[LDA+SOC] NaNbS2 (P-6m2): calculated smallest direct gap = 1.420 eV
[PBEsol] Pd20AgAu3 (I4/mmm), +2.4% uniaxial strain along [110]: volume = 15.0 Å³/atom
[r2SCAN] NbCu2 (I4/mmm): density = 8.905 g/cm³, mean distance to the nearest neighbour = 2.567 Å, lattice constant a = 2.717 Å, lattice constant c = 11.11 Å, mean distance from the Nb site to its 12 nearest neighbours = 2.748 Å
[r2SCAN] ordered Hf0.5Zr0.5SiC2 (P3m1): median energy of the optical transitions = 4.159 eV
[SG4] Ba2AlSnP (P21/m): volume = 33.4 Å³/atom
[PET-OMat-S (machine-learned potential)] CaAu5 (P6/mmm): formation energy = -0.42 eV/atom
[r2SCAN] ordered Sn0.5Ge1.5C3 (Imm2): volume = 11.5 Å³/atom
[HSE06] TiMoHfO9 (P4mm) (remark: doubtful: it relaxed to a cell whose proportions differ from the given one's by over 8%): formation energy = -1.77 eV/atom
[GAM] FeRh2S4 (P-1): net magnetic moment = 0.00 μB/atom
[r2SCAN] ZnGe2O5 (P-1): hole mass (harmonic mean over directions) = 2.649 m_e
[r2SCAN+D3(BJ)] HfSnSe2Te2 (Pm), -2% biaxial strain in the (001) plane: calculated band gap = 0.00 eV
[PBEsol0] CS2 (P42/mnm): calculated band gap = 4.78 eV
[WC] TiIrCoCu (F-43m): net magnetic moment = 0.11 μB/atom
[HSE06] ordered AlP0.4As0.2Sb0.4 (Imm2): calculated band gap = 1.33 eV
[r2SCAN0] BiAgSeTe (R-3m): calculated smallest direct gap = 1.998 eV
[r2SCAN] NaClF (I4/mmm), +1.6% biaxial strain in the (110) plane, other dimensions held: mean electron effective mass = 1.14 m_e
[PBEsol] LiVRhTl (F-43m): formation energy = -0.06 eV/atom
[PBEsol] Ir3NiGa2 (P-3m1): calculated band gap = 0.00 eV
[SOGGA] Ag2CdSnTeS2Se (Cm), -1.2% uniaxial strain along [010]: energy relative to the unstrained cell = 0.516 meV/atom, uniaxial stress, positive in tension = -0.483 GPa
[rev-vdW-DF2] Se (R-3m), at 1.5 GPa: volume = 24.4 Å³/atom; vs experiment: Se (P21/c) at ambient pressure: volume 29.81 Å³/atom (299 K, diffraction)
[HSE06] MnTeO3 (P21/c) (remark: not the ground state): largest spin moment on one atom = 4.559 μB
[HSE06] BaCu2O2 (I41/amd), +3% biaxial strain in the (110) plane: volume = 17.0 Å³/atom; vs experiment: unstrained BaCu2O2 (I41/amd): volume 16.48 Å³/atom (diffraction)
[PET-MAD-S 1.6 (machine-learned potential)] MgGa2HfN4 (P2/m): bulk modulus = 220 GPa
[HSE06] NaCa2BiO5 (Immm): density = 4.807 g/cm³, mean distance to the nearest neighbour = 2.196 Å, lattice constant a = 4.112 Å, lattice constant b = 5.915 Å, lattice constant c = 11.14 Å, mean distance from the Na site to its 10 nearest neighbours = 3.012 Å